{"formula": "In4SbP3", "sg": "Amm2", "xc": "HSE06", "calculated least direct gap [eV]": 0.30, "calculated band gap with spin-orbit coupling [eV]": 0.21}
{"formula": "KYP2O7", "sg": "Cmcm", "xc": "an estimate of Ce³⁺'s light (r2SCAN+U ΔSCF and a learned potential's force constants)", "estimated Stokes shift of Ce³⁺ [eV]": 0.14, "estimated width of each of Ce³⁺'s two emission bands at 300 K [meV]": 158}
{"formula": "Ag2HgSiSe3S", "sg": "Cm", "xc": "r²SCAN", "electronic permittivity by r2SCAN": 8.18}
{"formula": "Nb3K2F9", "sg": "#12", "xc": "r2SCAN+rVV10", "energy of formation [eV/atom]": -3.1}
{"formula": "Ti6PdZn", "sg": "Pm-3", "xc": "r²SCAN", "volume [Å³/atom]": 16}
{"formula": "Hf3Si2", "sg": "#127", "xc": "r²SCAN", "adsorption energy of F by r2SCAN [eV]": -2.923}
{"formula": "CoFeB", "sg": "#69", "xc": "r²SCAN", "remark": "70% if the elements aren't told apart", "share of the equilibrium shape on its main form of face [%]": 37}
{"formula": "Mo3Cu2Se4", "sg": "#2", "case": "(010) surface plane", "xc": "r²SCAN", "surface energy [J/m2]": 0.2}
{"formula": "Sn3NaK3Se8", "sg": "#125", "xc": "DD-r2SCANH with spin-orbit coupling", "calculated band gap [eV]": 2.9, "experimental value": "Sn3NaK3Se8 (tetragonal): band gap = 2.2 eV"}
{"formula": "Pd5Si", "sg": "C2/m", "case": "interstitial Be", "xc": "r²SCAN", "binding energy of one added Be atom [eV]": 0.11, "volume that one added Be atom takes up [Å³]": 11.0, "change of the cell's net moment with one Be atom added [μB]": 0.00}
{"formula": "Ba2GeTe4", "sg": "#11", "xc": "HSE06", "calculated least direct gap [eV]": 1.16, "calculated band gap with spin-orbit coupling [eV]": 0.95}
{"formula": "Ga4Ag4Sr3", "sg": "#71", "xc": "r²SCAN", "density [g/cm³]": 6.05, "energy above competing phases [meV/atom]": 54, "cohesive energy [eV/atom]": 2.93, "states at Fermi level [per eV per atom]": 0.48}
{"formula": "monoclinic dysprosia", "sg": "#12", "xc": "HSE06", "remark": "4f levels left out", "calculated least direct gap [eV]": 5.76, "experimental value": "Dy2O3 (Ia-3): band gap = 4.9 eV (optical edge)"}
{"formula": "La3Si2O7Cl3", "sg": "P21", "xc": "r²SCAN", "volume [Å³/atom]": 16, "experimental value": "volume = 16.28 Å³/atom (293 K, diffraction)"}
{"formula": "Ba3CuGa2", "sg": "C2/c", "xc": "r²SCAN", "bulk modulus [GPa]": 27}
{"formula": "GaInZnTe4", "sg": "#82", "xc": "HSE06", "calculated least direct gap [eV]": 1.83}
{"formula": "Hf11N12", "sg": "#2", "xc": "r²SCAN", "elongation of the equilibrium shape": 1.03, "flatness of the equilibrium shape": 1.11, "share of the equilibrium shape on its main form of face [%]": 36, "mean surface energy of the equilibrium shape [J/m²]": 1.615, "formation energy of a 5 nm particle [eV per atom]": -1.735, "sphericity of the equilibrium shape": 0.82}
{"formula": "WTi4C5", "sg": "#87", "case": "(310) surface plane", "xc": "r²SCAN", "work function [eV]": 3.9}
{"formula": "VAsO4", "sg": "#60", "xc": "r2SCAN+rVV10", "energy of formation [eV/atom]": -1.9}
{"formula": "PdTiZr", "sg": "#38", "case": "(001) surface plane", "xc": "r²SCAN", "surface energy [J/m2]": 1.7}
{"formula": "Ba2GeTe2Se2", "sg": "#11", "case": "(011) surface plane", "xc": "r2SCAN+rVV10", "surface energy [J/m2]": 0.4}
{"formula": "PbTiTeO6", "sg": "P-31c", "xc": "r²SCAN", "density [g/cm³]": 6.27, "energy above competing phases [meV/atom]": -23, "cohesive energy [eV/atom]": 4.91}
{"formula": "MnZr15Si16", "sg": "#5", "xc": "LDA", "net moment [μB/atom]": 0.1}
{"formula": "Co2FeGe3", "sg": "#51", "xc": "r²SCAN", "calculated band gap [eV]": 0.0}
{"formula": "spinel cadmium ferrite", "case": "(100) surface plane", "xc": "r2SCAN+U", "adsorption energy of NH3 on a metal or metalloid ion [eV]": -1.24}
{"formula": "NiAs-type cobalt arsenide", "case": "(10-12) surface plane", "xc": "r2SCAN+rVV10", "surface energy [J/m2]": 1.5}
{"formula": "Fe7Si4O16", "sg": "P21/c", "xc": "r²SCAN", "energy of formation [eV/atom]": -2.1}
{"formula": "Te2SeO7", "sg": "#31", "xc": "r2SCAN+rVV10", "depth of the self-trapped hole's level [eV]": 1.50, "hole self-trapping energy [eV]": 0.43}
{"formula": "Hf6PtSn2", "sg": "P-62m", "case": "(10-10) surface", "xc": "r²SCAN", "work function [eV]": 4.2}
{"formula": "Sn5W8O22", "sg": "P63/m", "xc": "r2SCAN+U", "net moment [μB/atom]": 0.0}
{"formula": "OsHg3Mg8S12", "sg": "#1", "xc": "r²SCAN", "remark": "the magnetic order is undecided", "net moment [μB/atom]": 0.1}
{"formula": "Ga2InHf2", "sg": "#127", "case": "(221) surface plane", "xc": "r²SCAN", "surface energy [J/m2]": 1.4}